Relaxed structures from a DFT study of P on O's site in GeO2 (P3121)

They can include metastable forms and reference structures, such as a clean host or a free molecule. Learned potentials proposed many of the starting structures, and made any amorphous part.

A periodic cell (Ge24O47P, charge +7), relaxed in r2SCAN with forces of up to 0.22 eV/Å left:
72
Lattice="-4.9875 -8.6387 0 -9.9751 0 0 0 0 -11.3487" pbc="T T T"
Ge -3.637 -6.024 -11.301
O -9.583 -3.995 -10.997
O -6.593 -0.141 -10.952
O -4.218 -4.417 -10.868
O -1.525 -1.437 -10.242
O -6.426 -2.909 -10.057
Ge -3.259 -1.238 -10.069
O -13.652 -7.003 -9.84
Ge -12.703 -8.449 -9.617
O -8.842 -8.239 -9.571
Ge -4.994 -3.764 -9.465
Ge -9.632 -4.705 -9.296
O -8.781 -1.19 -9.332
O -8.178 -5.841 -9.162
O -10.981 -5.792 -9.09
O -3.924 -2.369 -8.91
P -8.262 -7.248 -8.539
O -11.768 -8.33 -8.093
O -6.972 -7.903 -8.072
O -9.711 -3.487 -8.092
O -4.882 -4.398 -7.818
Ge -8.895 -1.948 -7.769
Ge -11.21 -6.759 -7.623
O -9.278 -7.034 -7.25
Ge -4.02 -3.137 -6.884
O -4.367 -7.144 -6.806
O -2.276 -2.955 -6.762
O -7.505 -2.385 -6.833
O -10.169 -1.055 -6.769
Ge -5.967 -7.787 -6.54
O -11.891 -5.841 -6.301
O -4.745 -1.674 -6.28
O -6.81 -6.277 -6.025
Ge -1.345 -1.955 -5.695
Ge -6.404 -1.658 -5.673
Ge -3.559 -6.069 -5.65
Ge -8.472 -6.25 -5.55
O -11.715 -8.609 -5.283
O -9.181 -4.679 -5.292
O -4.207 -4.386 -5.316
O -1.846 -0.25 -5.203
O -8.971 -7.33 -4.268
O -6.403 -2.748 -4.259
O -10.861 -2.696 -4.194
O -13.681 -6.868 -4.093
Ge -10.14 -4.258 -3.868
Ge -12.643 -8.267 -3.817
Ge -5.284 -4.024 -3.824
Ge -7.784 -8.46 -3.619
O -8.626 -1.109 -3.594
O -6.242 -5.447 -3.433
O -11.285 -5.426 -3.316
O -3.556 -1.338 -3.199
O -11.681 -8.09 -2.354
O -8.992 -3.796 -2.415
O -4.248 -3.846 -2.392
O -6.804 -7.947 -2.283
Ge -8.302 -2.058 -2.183
Ge -11.191 -6.478 -1.87
Ge -6.099 -6.355 -1.914
Ge -3.402 -2.43 -1.828
O -6.686 -2.398 -1.568
O -9.478 -6.478 -1.383
O -1.777 -2.884 -1.333
O -4.553 -6.778 -1.247
Ge -8.685 -4.991 -0.997
O -9.238 -1.472 -0.788
O -7.016 -5.358 -0.702
O -11.973 -5.744 -0.501
O -4.222 -1.64 -0.279
Ge -10.612 -2.303 -0.141
Ge -6.133 -1.766 -0.029

A periodic cell (Ge24O47P, charge +6, atomic moments summing to 0.7 μB), relaxed in r2SCAN with forces of up to 0.30 eV/Å left:
72
Lattice="-4.9875 -8.6387 0 -9.9751 0 0 0 0 -11.3487" pbc="T T T"
Ge -3.539 -6.003 -11.341
Ge -10.845 -2.024 -11.28
O -4.117 -4.386 -10.956
O -9.187 -4.185 -11
O -6.685 -0.191 -10.902
O -1.853 -0.6 -10.716
Ge -3.448 -0.981 -10.192
O -6.36 -2.967 -10.02
O -13.649 -6.939 -9.853
Ge -12.781 -8.429 -9.582
Ge -4.815 -3.684 -9.525
O -9.099 -8.132 -9.412
Ge -9.457 -4.74 -9.357
O -8.883 -1.138 -9.266
O -10.883 -5.758 -9.134
O -3.772 -2.273 -9.06
O -8.035 -5.884 -9.009
P -8.313 -7.259 -8.42
O -11.833 -8.256 -8.07
O -9.611 -3.574 -8.093
O -7.098 -8.057 -7.959
O -4.689 -4.397 -7.91
Ge -8.88 -2.013 -7.753
Ge -11.223 -6.681 -7.684
O -9.327 -6.972 -7.154
O -7.415 -2.409 -6.913
O -4.428 -7.178 -6.79
Ge -3.957 -3.223 -6.802
O -2.226 -2.973 -6.745
O -10.087 -1.137 -6.69
Ge -6.037 -7.779 -6.499
O -11.931 -5.83 -6.33
O -4.702 -1.727 -6.31
O -6.861 -6.243 -6.053
Ge -1.303 -1.98 -5.66
Ge -6.365 -1.701 -5.702
Ge -3.553 -6.153 -5.636
Ge -8.516 -6.19 -5.528
O -4.193 -4.448 -5.314
O -6.731 -0.043 -5.253
O -9.216 -4.627 -5.229
O -1.851 -0.27 -5.201
O -8.959 -7.31 -4.265
O -6.396 -2.81 -4.311
O -13.64 -6.952 -4.085
O -10.954 -2.714 -4.114
Ge -12.634 -8.377 -3.772
Ge -10.185 -4.258 -3.787
Ge -5.288 -4.059 -3.822
Ge -7.8 -8.467 -3.619
O -6.141 -5.556 -3.504
O -8.668 -1.169 -3.541
O -11.309 -5.483 -3.311
O -3.672 -1.288 -3.218
O -6.669 -8.042 -2.377
O -9.039 -3.851 -2.369
O -4.296 -3.809 -2.387
O -11.627 -8.164 -2.346
Ge -8.535 -2.07 -2.052
Ge -5.952 -6.467 -1.983
Ge -11.11 -6.551 -1.885
Ge -3.481 -2.364 -1.825
O -9.369 -6.574 -1.514
O -6.897 -2.466 -1.507
O -4.378 -6.8 -1.324
O -1.863 -2.699 -1.298
Ge -8.547 -5.118 -1.012
O -6.868 -5.496 -0.796
O -9.415 -1.331 -0.743
O -11.838 -5.818 -0.483
O -4.417 -1.557 -0.355
Ge -6.263 -1.82 -0.016

A periodic cell (Ge24O47P, charge +3), relaxed in r2SCAN with forces of up to 0.46 eV/Å left:
72
Lattice="-4.9875 -8.6387 0 -9.9751 0 0 0 0 -11.3487" pbc="T T T"
Ge -6.015 -1.91 -11.31
O -9.07 -4.702 -10.856
O -6.678 -0.328 -10.909
O -4.431 -4.962 -10.785
O -1.685 -0.372 -10.839
O -13.735 -7.298 -10.172
O -11.254 -3.038 -9.988
O -8.635 -7.248 -9.867
Ge -5.481 -6.131 -9.817
O -6.303 -2.794 -9.755
Ge -7.761 -0.014 -9.561
Ge -10.209 -4.375 -9.536
Ge -2.741 -0.059 -9.47
O -11.248 -5.72 -9.091
O -8.884 -1.276 -9.058
O -3.854 -1.348 -9.035
P -6.188 -3.734 -8.506
O -11.847 -8.284 -8.094
O -9.252 -3.938 -8.091
O -6.696 -8.569 -8.025
O -4.725 -3.697 -7.951
Ge -8.754 -2.319 -7.658
Ge -11.173 -6.724 -7.639
Ge -3.686 -2.28 -7.563
O -6.963 -2.561 -7.215
O -9.538 -6.971 -7.042
O -2.073 -2.727 -7.031
O -4.592 -7.125 -6.877
Ge -6.26 -7.596 -6.659
O -12.035 -5.937 -6.316
O -7.081 -6.14 -6.16
O -9.523 -1.63 -6.239
O -4.483 -1.511 -6.19
Ge -8.79 -6.182 -5.663
Ge -1.186 -1.995 -5.697
Ge -6.125 -1.837 -5.673
Ge -3.635 -6.255 -5.632
O -6.894 -0.33 -5.273
O -1.741 -0.257 -5.307
O -4.298 -4.677 -5.221
O -9.284 -4.559 -5.227
O -8.88 -7.268 -4.255
O -6.316 -2.957 -4.341
O -13.772 -7.268 -4.198
O -11.285 -2.866 -4.197
Ge -5.247 -4.258 -3.792
Ge -12.721 -8.608 -3.741
Ge -7.773 -8.519 -3.749
Ge -10.209 -4.208 -3.746
O -11.18 -5.628 -3.376
O -3.709 -1.302 -3.337
O -6.31 -5.557 -3.243
O -8.691 -1.346 -3.238
O -11.564 -8.268 -2.45
O -6.601 -8.233 -2.486
O -9.181 -3.937 -2.351
O -4.204 -3.902 -2.412
Ge -10.903 -6.703 -2.007
Ge -5.957 -6.683 -1.94
Ge -3.54 -2.352 -1.908
Ge -8.509 -2.391 -1.824
O -4.261 -6.933 -1.555
O -9.245 -6.98 -1.448
O -1.871 -2.604 -1.428
O -6.861 -2.721 -1.275
O -11.69 -5.937 -0.594
O -4.349 -1.715 -0.461
O -6.747 -6.201 -0.381
O -9.35 -1.677 -0.448
Ge -13.37 -6.155 -0.224
Ge -8.508 -6.292 -0.004
Ge -11.03 -1.941 -0.008

A periodic cell (Ge24O47P, charge +4, atomic moments summing to 0.8 μB), relaxed in r2SCAN with forces of up to 0.21 eV/Å left:
72
Lattice="-4.9875 -8.6387 0 -9.9751 0 0 0 0 -11.3487" pbc="T T T"
Ge -3.545 -6.071 -11.306
O -9.293 -4.12 -11.27
Ge -6.275 -1.883 -11.311
Ge -10.866 -2.269 -11.038
O -4.062 -4.449 -10.844
O -6.802 -0.29 -10.846
O -1.828 -0.741 -10.648
Ge -3.458 -0.951 -10.149
O -6.309 -3.03 -9.967
O -13.821 -7.097 -9.91
O -9.232 -8.101 -9.551
Ge -10.011 -4.222 -9.6
Ge -12.849 -8.49 -9.492
O -8.585 -5.695 -9.512
Ge -4.753 -3.687 -9.439
O -11.322 -5.361 -9.11
O -3.761 -2.239 -8.993
O -8.893 -1.195 -9.027
P -8.485 -6.975 -8.769
O -7.116 -7.495 -8.418
O -11.814 -8.084 -8.102
O -9.371 -3.752 -8.013
Ge -11.281 -6.463 -7.752
O -4.542 -4.332 -7.803
Ge -8.675 -2.209 -7.592
O -9.4 -6.78 -7.372
O -6.997 -2.397 -7.117
O -4.404 -6.912 -6.933
Ge -6.068 -7.569 -6.816
O -2.023 -2.862 -6.773
Ge -3.748 -3.146 -6.748
O -11.856 -5.839 -6.216
O -9.54 -1.481 -6.222
O -6.922 -6.115 -6.149
O -4.497 -1.694 -6.126
Ge -8.583 -6.2 -5.67
Ge -6.218 -1.727 -5.695
Ge -13.5 -6.147 -5.62
Ge -11.087 -1.948 -5.558
O -9.302 -4.667 -5.248
O -4.034 -4.398 -5.235
O -1.825 -0.34 -5.173
O -6.762 -0.132 -5.221
O -8.934 -7.353 -4.392
O -6.356 -2.833 -4.314
O -13.683 -7.063 -4.137
O -11.1 -2.829 -4.028
Ge -12.694 -8.487 -3.754
Ge -10.218 -4.321 -3.77
Ge -5.202 -4.037 -3.81
Ge -7.769 -8.51 -3.706
O -6.048 -5.548 -3.548
O -8.743 -1.232 -3.392
O -11.329 -5.552 -3.252
O -3.69 -1.237 -3.082
O -6.669 -8.035 -2.436
O -8.989 -3.944 -2.446
O -11.658 -8.238 -2.346
O -4.3 -3.772 -2.321
Ge -5.912 -6.494 -2.05
Ge -11.112 -6.646 -1.86
Ge -8.63 -2.173 -1.918
Ge -3.435 -2.355 -1.745
O -9.362 -6.69 -1.526
O -4.32 -6.749 -1.391
O -6.955 -2.526 -1.432
O -1.919 -2.866 -1.091
Ge -8.532 -5.228 -1.026
O -6.842 -5.571 -0.838
O -9.544 -1.463 -0.621
O -11.82 -5.982 -0.405
O -4.437 -1.583 -0.286

A periodic cell (Ge54O107P, charge +3), relaxed in r2SCAN with forces of up to 0.14 eV/Å left:
162
Lattice="7.4813 -4.3193 -11.3487 0 8.6387 -11.3487 7.4813 4.3193 11.3487" pbc="T T T"
O 7.886 5.776 -18.211
Ge 6.222 5.289 -17.965
O 7.952 2.668 -17.594
Ge 6.351 2.259 -17.029
O 5.781 4.01 -16.622
O 6.206 1.41 -15.509
O 8.678 5.691 -15.525
Ge 9.71 4.329 -15.076
Ge 4.702 4.38 -15.089
Ge 7.217 0.023 -15.048
O 6.179 7.354 -14.669
O 8.64 3.017 -14.582
O 11.158 7.294 -14.649
O 5.823 4.732 -13.801
O 8.249 0.367 -13.661
O 10.764 4.667 -13.708
Ge 6.415 6.314 -13.261
Ge 8.875 1.952 -13.193
Ge 11.382 6.247 -13.239
O 3.07 6.037 -12.815
O 8.072 6.03 -12.77
O 5.566 1.614 -12.587
O 5.562 6.97 -11.866
O 10.57 6.955 -11.834
O 8.067 2.578 -11.743
Ge 3.879 6.741 -11.414
Ge 8.889 6.724 -11.366
Ge 6.388 2.454 -11.276
O 5.704 4.018 -10.882
O 10.765 3.955 -10.873
O 3.235 8.307 -10.924
O 8.232 8.282 -10.888
O 7.96 -0.711 -10.758
O 13.249 8.227 -10.787
O 8.668 -3.033 -10.134
O 11.191 1.305 -9.964
O 8.663 5.65 -9.983
O 3.641 5.72 -9.988
O 13.659 5.609 -9.945
Ge 6.924 -1.862 -9.76
O 6.166 1.543 -9.728
Ge 9.712 4.327 -9.514
Ge 4.683 4.405 -9.483
Ge 2.21 8.579 -9.521
Ge 7.182 8.611 -9.505
Ge 12.171 8.48 -9.415
O 8.658 2.998 -9.028
O 3.624 3.063 -9.028
O 11.096 7.173 -8.972
O 1.12 7.302 -9.017
O 6.135 7.284 -9.014
P 6.339 0.619 -8.494
O 5.685 4.701 -8.064
O 3.132 9.012 -8.089
O 8.165 8.965 -8.081
O 10.636 4.6 -8.025
O 13.225 8.682 -7.998
O 7.797 0.685 -7.94
Ge 3.709 2.022 -7.626
Ge 1.337 6.246 -7.615
Ge 6.325 6.275 -7.574
Ge 8.85 2.103 -7.541
Ge 11.262 6.158 -7.526
O 5.515 1.759 -7.21
O 3.001 6.046 -7.101
O 7.987 6.017 -7.064
O 10.45 1.633 -7.036
O 12.926 5.881 -6.999
O 10.428 -1.651 -6.299
O 13.002 2.576 -6.183
O 3.014 2.67 -6.162
O 8.006 2.827 -6.17
O 5.489 6.988 -6.19
O 10.489 6.958 -6.162
O 5.401 -1.885 -6.132
Ge 3.689 -1.932 -5.652
Ge 1.32 2.44 -5.671
Ge 11.337 2.362 -5.669
Ge 6.362 2.483 -5.687
Ge 8.807 6.73 -5.672
Ge 3.816 6.765 -5.702
Ge 8.849 -1.971 -5.633
O 8.165 -0.39 -5.262
O 5.621 4.006 -5.286
O 3.174 -0.327 -5.202
O 0.671 4 -5.163
O 10.727 3.953 -5.215
O 3.144 8.312 -5.203
O 8.19 8.304 -5.202
O 6.15 1.331 -4.384
O 1.162 1.399 -4.26
O 3.618 5.706 -4.298
O 8.685 5.672 -4.261
O 11.054 9.918 -4.268
O 6.143 10.002 -4.273
O 11.156 1.341 -4.243
Ge 7.227 0.036 -3.828
Ge 12.19 -0.013 -3.794
Ge 2.203 0.07 -3.766
Ge 9.74 4.344 -3.798
Ge 4.684 4.396 -3.826
Ge 7.187 8.671 -3.791
O 3.711 3.002 -3.374
O 8.719 2.996 -3.307
O 11.337 7.236 -3.33
O 6.165 7.324 -3.312
O 8.665 11.678 -3.294
O 13.602 3.06 -3.191
O 8.268 0.383 -2.452
O 13.235 0.342 -2.406
O 3.293 0.405 -2.417
O 5.733 4.703 -2.445
O 10.779 4.672 -2.402
O 8.23 9.025 -2.409
Ge 3.999 1.958 -1.987
Ge 8.919 1.93 -1.917
Ge 13.897 1.882 -1.911
Ge 11.417 6.216 -1.869
Ge 6.383 6.258 -1.923
Ge 8.858 10.588 -1.915
O 0.644 1.653 -1.54
O 5.661 1.719 -1.487
O 10.59 1.636 -1.397
O 3.068 6.016 -1.393
O 8.057 6.002 -1.445
O 5.58 10.346 -1.415
O 3.18 2.699 -0.581
O 8.125 2.605 -0.492
O 5.586 6.934 -0.499
O 10.544 6.965 -0.537
O 8.067 11.265 -0.486
O 13.124 2.391 -0.351
Ge 1.514 2.414 -0.202
Ge 11.368 2.262 0.043
Ge 6.437 2.39 -0.036
Ge 3.919 6.701 -0.001
Ge 8.871 6.696 -0.043
Ge 6.399 10.988 0.007
O 5.791 3.954 0.447
O 10.853 3.872 0.532
O 8.247 8.251 0.489
O 6.171 1.325 1.347
O 8.718 5.609 1.343
O 11.256 1.288 1.514
Ge 4.758 4.286 1.842
Ge 9.729 4.269 1.845
Ge 7.207 8.582 1.875
O 8.685 2.948 2.33
O 3.696 2.951 2.29
O 6.167 7.251 2.357
O 10.733 4.72 3.248
O 5.738 4.627 3.277
O 8.185 8.987 3.3
Ge 3.838 1.921 3.716
Ge 8.773 1.898 3.75
Ge 6.348 6.202 3.766
O 5.48 1.648 4.266
O 10.432 1.651 4.288
O 8.037 6.044 4.26
O 7.969 2.639 5.133
Ge 6.305 2.386 5.645
O 5.674 3.96 6.119

A periodic cell (Ge54O107P, charge +6, atomic moments summing to 0.7 μB), relaxed in r2SCAN with forces of up to 0.12 eV/Å left:
162
Lattice="7.4813 -4.3193 -11.3487 0 8.6387 -11.3487 7.4813 4.3193 11.3487" pbc="T T T"
O 7.907 5.653 -18.196
Ge 6.255 5.276 -17.883
O 7.767 2.762 -17.823
O 5.657 3.923 -16.772
O 6.134 1.403 -15.624
O 8.716 5.743 -15.493
Ge 7.21 0.049 -15.153
Ge 4.618 4.27 -15.221
Ge 9.683 4.309 -15.053
O 6.286 7.152 -14.795
O 8.618 2.991 -14.618
O 11.206 7.393 -14.472
O 5.707 4.63 -13.913
O 8.184 0.377 -13.734
O 10.653 4.679 -13.621
Ge 6.376 6.172 -13.317
Ge 8.87 1.914 -13.227
Ge 11.429 6.184 -13.232
O 3.096 6.135 -12.904
O 5.499 1.653 -12.794
O 8.02 5.802 -12.772
O 5.582 6.93 -11.948
O 8.018 2.604 -11.829
O 10.471 6.779 -11.684
Ge 3.88 6.78 -11.454
Ge 6.308 2.426 -11.414
Ge 8.687 6.256 -11.219
O 5.678 4.015 -11.003
O 3.291 8.36 -10.953
O 8.553 -0.115 -10.87
O 12.933 8.004 -10.876
O 10.689 3.794 -10.78
O 8.305 7.9 -10.729
Ge 11.372 7.564 -10.262
O 3.647 5.727 -10.055
O 11.242 1.246 -9.979
O 6.27 1.326 -10.021
O 13.701 5.601 -9.972
O 8.768 -2.856 -9.897
O 8.457 5.096 -9.93
Ge 7.913 0.844 -9.558
Ge 4.668 4.379 -9.587
O 10.802 9.153 -9.551
Ge 7.145 8.434 -9.499
Ge 2.277 8.688 -9.541
Ge 9.571 3.791 -9.418
O 3.663 2.981 -9.183
O 10.816 6.485 -9.059
O 1.192 7.358 -9.116
O 8.717 2.321 -8.951
O 6.112 7.13 -8.99
O 5.576 4.603 -8.082
O 3.261 8.94 -8.082
O 8.154 8.896 -8.092
O 8.006 -0.022 -8.001
O 12.776 9.209 -8.028
O 10.417 4.12 -7.88
Ge 1.343 6.304 -7.714
Ge 3.803 2.131 -7.648
Ge 11.096 5.693 -7.496
Ge 6.24 6.137 -7.523
O 12.831 5.735 -7.154
O 5.415 1.718 -7.079
O 2.942 6.074 -7.058
O 7.902 5.873 -6.998
O 10.418 1.229 -6.751
Ge 8.696 0.979 -6.735
O 10.489 -1.717 -6.299
O 12.887 2.651 -6.301
O 2.982 2.869 -6.278
O 10.428 6.737 -6.25
O 5.455 6.959 -6.178
O 5.438 -1.874 -6.058
O 7.928 2.383 -6.04
Ge 13.755 6.436 -5.853
Ge 1.331 2.549 -5.754
Ge 8.921 -2.08 -5.676
Ge 8.759 6.626 -5.658
Ge 3.786 6.753 -5.668
Ge 3.752 -1.894 -5.567
Ge 11.332 2.253 -5.623
Ge 6.195 2.384 -5.649
O 8.252 -0.384 -5.354
O 3.091 -0.341 -5.291
O 0.63 4.106 -5.294
O 10.688 3.849 -5.168
O 5.734 3.995 -5.167
O 8.254 8.24 -5.196
O 3.147 8.327 -5.16
O 10.929 9.786 -4.419
O 6.03 1.192 -4.327
O 1.22 1.541 -4.291
O 3.626 5.697 -4.263
O 6.206 9.966 -4.257
O 8.717 5.644 -4.169
O 11.288 1.382 -4.086
Ge 7.175 -0.029 -3.85
Ge 2.146 0.142 -3.814
Ge 9.63 4.208 -3.825
Ge 4.691 4.386 -3.773
Ge 7.25 8.624 -3.781
Ge 12.327 0.032 -3.647
O 11.213 7.129 -3.527
O 3.711 2.986 -3.36
O 13.688 2.99 -3.378
O 8.577 2.941 -3.269
O 6.247 7.271 -3.305
O 8.291 0.24 -2.519
O 3.249 0.387 -2.473
O 10.799 4.574 -2.351
O 5.721 4.68 -2.373
O 8.284 9.059 -2.42
O 13.357 0.422 -2.269
Ge 11.347 6.325 -1.96
Ge 8.882 10.652 -1.99
Ge 8.79 1.816 -1.919
Ge 3.899 1.945 -1.947
Ge 13.948 2.046 -1.899
Ge 6.43 6.218 -1.894
O 5.569 1.621 -1.465
O 10.495 1.81 -1.413
O 8.101 5.939 -1.397
O 3.066 5.99 -1.436
O 5.587 10.196 -1.395
O 0.594 1.864 -1.268
Ge 11.286 3.317 -1.015
O 12.948 2.932 -0.7
O 10.488 7.135 -0.698
O 8.068 11.362 -0.572
O 8.043 2.402 -0.46
O 3.172 2.66 -0.512
O 5.595 6.949 -0.519
Ge 6.342 2.277 -0.025
Ge 3.946 6.621 -0.035
Ge 8.909 6.658 0.035
Ge 6.472 10.926 -0.04
Ge 1.52 2.547 0.081
O 10.609 4.304 0.303
O 5.872 3.876 0.514
O 8.273 8.269 0.463
O 6.21 1.195 1.376
Ge 4.797 4.243 1.864
Ge 7.242 8.566 1.861
Ge 10.405 3.858 1.981
O 8.955 2.867 2.224
O 11.843 2.72 2.292
O 3.747 2.903 2.309
O 6.248 7.186 2.293
P 11.538 1.34 2.842
O 5.752 4.601 3.311
O 10.466 4.923 3.32
O 8.204 9.019 3.273
Ge 8.598 1.883 3.633
Ge 3.93 1.86 3.711
Ge 6.329 6.2 3.756
O 10.54 1.589 4.108
O 5.588 1.703 4.284
O 7.987 6.024 4.295
O 8.057 2.603 5.114
Ge 6.364 2.396 5.71
O 5.756 3.959 6.235
O 8.631 3.072 7.955

A periodic cell (Ge24O47P, charge +7), relaxed in r2SCAN with forces of up to 0.23 eV/Å left:
72
Lattice="-4.9875 -8.6387 0 -9.9751 0 0 0 0 -11.3487" pbc="T T T"
Ge -13.371 -6.244 -11.271
O -9.377 -4.324 -11.339
Ge -5.94 -2.073 -11.307
Ge -10.658 -2.377 -11.035
O -6.618 -0.517 -10.85
O -3.802 -4.649 -10.702
O -1.569 -0.899 -10.44
O -13.945 -7.531 -10.219
Ge -10.477 -5.18 -10.125
Ge -8.222 -0.465 -10.139
O -6.105 -3.233 -9.997
Ge -3.214 -1.132 -9.985
O -11.135 -3.559 -9.799
O -9.151 -8.345 -9.421
Ge -4.612 -3.914 -9.36
O -8.901 -5.876 -9.298
O -11.607 -6.191 -9.17
O -8.961 -1.718 -9.125
O -3.697 -2.393 -8.851
P -8.701 -7.168 -8.542
O -12.415 -8.61 -8.133
O -7.3 -7.528 -8.048
Ge -11.664 -7.072 -7.678
O -4.418 -4.416 -7.677
Ge -8.37 -1.42 -7.473
O -9.716 -7.083 -7.24
Ge -3.646 -3.007 -6.871
O -1.925 -2.696 -6.766
O -7.203 -2.513 -6.787
O -4.786 -6.862 -6.711
Ge -6.448 -7.22 -6.465
O -12.079 -6.06 -6.328
O -9.63 -0.978 -6.338
O -4.499 -1.609 -6.241
O -7.396 -5.845 -5.971
Ge -9.078 -6.125 -5.588
Ge -3.706 -6.003 -5.581
Ge -6.142 -1.723 -5.603
Ge -1.078 -1.687 -5.622
O -9.732 -4.548 -5.269
O -6.787 -0.094 -5.308
O -1.888 -0.005 -5.326
O -3.918 -4.227 -5.211
O -9.171 -7.328 -4.312
O -13.666 -6.955 -4.11
O -6.128 -2.592 -4.081
O -11.022 -2.415 -4.015
Ge -12.601 -8.313 -3.787
Ge -7.805 -8.265 -3.664
Ge -10.292 -3.98 -3.68
Ge -4.977 -3.852 -3.721
O -5.82 -5.385 -3.598
O -8.636 -1.027 -3.254
O -3.525 -1.101 -3.053
O -11.36 -5.197 -3.034
O -6.515 -7.863 -2.571
O -8.878 -3.727 -2.483
O -11.519 -8.058 -2.409
O -4.024 -3.657 -2.255
Ge -5.699 -6.359 -2.123
Ge -10.916 -6.499 -1.924
Ge -8.321 -2.044 -1.896
Ge -3.133 -2.232 -1.761
O -9.161 -6.572 -1.694
O -4.083 -6.63 -1.496
O -6.723 -2.624 -1.427
O -11.495 -2.673 -1.257
Ge -8.347 -5.091 -1.191
O -6.674 -5.451 -0.914
O -11.563 -6.047 -0.274
O -9.131 -1.543 -0.319
O -4.119 -1.685 -0.191

A periodic cell (Ge54O107P, charge +7), relaxed in r2SCAN with forces of up to 0.23 eV/Å left:
162
Lattice="7.4813 -4.3193 -11.3487 0 8.6387 -11.3487 7.4813 4.3193 11.3487" pbc="T T T"
O 7.675 5.784 -18.206
Ge 6.005 5.482 -17.936
O 7.723 2.793 -17.798
O 5.479 4.02 -16.861
O 6.092 1.487 -15.623
O 8.578 5.694 -15.53
Ge 7.192 0.141 -15.165
Ge 4.454 4.308 -15.248
Ge 9.61 4.345 -15.056
O 6.185 7.203 -14.715
O 8.627 2.974 -14.587
O 11.152 7.462 -14.391
O 5.577 4.635 -13.961
O 8.18 0.396 -13.734
O 10.584 4.717 -13.624
Ge 6.293 6.139 -13.323
Ge 8.939 1.896 -13.218
Ge 11.385 6.198 -13.215
O 3.006 6.165 -12.991
O 5.554 1.64 -12.845
O 7.931 5.709 -12.781
O 5.504 6.823 -11.904
O 8.085 2.549 -11.783
O 10.405 6.771 -11.663
Ge 6.359 2.367 -11.453
Ge 3.776 6.754 -11.523
Ge 8.64 6.192 -11.258
O 5.686 3.94 -10.999
O 8.625 -0.182 -10.913
O 3.226 8.309 -10.945
O 10.773 3.725 -10.801
O 12.878 7.958 -10.781
O 8.19 7.788 -10.699
O 3.465 5.606 -10.192
Ge 11.27 7.607 -10.235
O 6.312 1.294 -10.035
O 8.456 4.998 -9.98
O 13.721 5.468 -9.991
O 8.767 -2.874 -9.913
Ge 4.455 4.247 -9.791
Ge 7.91 0.706 -9.612
O 10.617 9.203 -9.62
Ge 9.657 3.805 -9.462
Ge 6.987 8.208 -9.477
Ge 2.222 8.64 -9.523
O 3.6 2.849 -9.086
O 1.131 7.319 -9.106
O 10.738 6.494 -9.045
O 5.996 6.833 -9.015
O 8.789 2.275 -8.935
O 12.573 9.665 -8.169
O 3.219 8.891 -8.081
O 8.092 0.09 -7.954
O 5.173 4.492 -8.046
O 7.942 8.645 -8.024
O 10.408 4.116 -7.885
Ge 1.255 6.291 -7.681
Ge 11.036 5.716 -7.476
Ge 6.078 5.992 -7.459
Ge 4.192 2.939 -7.414
Ge 8.892 1.495 -7.199
O 10.256 10.178 -7.248
O 12.758 5.817 -7.131
O 5.464 1.819 -6.98
O 7.732 5.661 -6.959
O 2.86 6.052 -7.018
O 10.571 1.299 -6.813
O 10.365 -1.797 -6.26
O 10.254 6.699 -6.256
O 13.056 2.605 -6.21
O 5.353 6.887 -6.152
O 3.044 3.081 -6.129
O 5.137 -1.777 -5.954
O 8.065 2.526 -6.047
Ge 13.674 6.561 -5.843
Ge 8.748 -2.009 -5.667
Ge 1.369 2.665 -5.727
Ge 8.6 6.505 -5.653
Ge 11.458 2.265 -5.611
Ge 3.679 6.729 -5.612
Ge 6.37 2.363 -5.543
O 2.813 -0.321 -5.359
O 0.626 4.211 -5.302
O 8.162 -0.391 -5.241
O 10.691 3.827 -5.228
O 5.714 3.972 -5.21
O 8.072 8.119 -5.216
O 3.113 8.322 -5.129
O 10.682 9.75 -4.43
O 6.16 1.279 -4.185
O 1.237 1.685 -4.248
O 8.652 5.521 -4.17
O 3.601 5.648 -4.221
O 6.027 9.865 -4.185
O 11.316 1.439 -4.062
Ge 7.212 -0.068 -3.768
Ge 2.087 0.227 -3.787
Ge 9.659 4.137 -3.848
Ge 4.715 4.366 -3.763
Ge 7.154 8.569 -3.762
Ge 12.301 0.058 -3.587
O 11.112 7.141 -3.473
O 13.713 3.047 -3.386
O 3.765 2.956 -3.331
O 6.237 7.178 -3.235
O 8.613 2.926 -3.146
O 3.318 0.372 -2.533
O 10.946 4.5 -2.499
O 8.229 9.087 -2.466
O 5.771 4.595 -2.371
O 8.232 0.209 -2.344
O 13.406 0.45 -2.274
Ge 4.016 1.896 -1.95
Ge 14.06 2.06 -1.951
Ge 11.371 6.242 -1.972
Ge 8.774 10.694 -2.019
Ge 6.496 6.11 -1.856
Ge 8.835 1.764 -1.83
O 10.568 1.647 -1.451
O 5.692 1.601 -1.441
O 8.157 5.786 -1.354
O 3.126 5.934 -1.413
O 5.532 10.197 -1.362
O 0.71 1.839 -1.339
Ge 11.383 3.179 -1.171
O 13.036 2.906 -0.731
O 3.287 2.562 -0.484
O 10.567 6.862 -0.549
O 8.01 11.316 -0.536
O 5.688 6.814 -0.449
O 8.152 2.35 -0.274
Ge 1.619 2.472 0.046
O 10.43 4.08 -0.023
Ge 4.023 6.522 -0.006
Ge 6.411 10.889 0.014
Ge 6.379 2.157 0.083
Ge 8.949 6.431 0.092
O 5.939 3.759 0.622
O 8.375 8.013 0.579
O 6.067 0.964 1.356
Ge 9.426 3.665 1.362
O 3.815 5.488 1.406
O 8.77 5.296 1.473
Ge 7.271 8.458 1.873
Ge 4.861 4.186 1.958
O 11.051 2.961 2.234
O 8.313 2.713 2.346
O 3.741 2.896 2.374
O 6.213 7.147 2.363
P 11.19 1.551 2.757
O 8.194 8.986 3.286
O 5.826 4.558 3.395
Ge 8.31 1.648 3.738
Ge 3.825 1.824 3.764
Ge 6.447 6.154 3.799
O 5.496 1.668 4.33
O 8.137 6.074 4.298
O 7.939 2.371 5.269
Ge 6.216 2.32 5.804
Ge 10.908 2.413 5.771
O 5.678 3.914 6.285
O 8.505 3.213 8.017
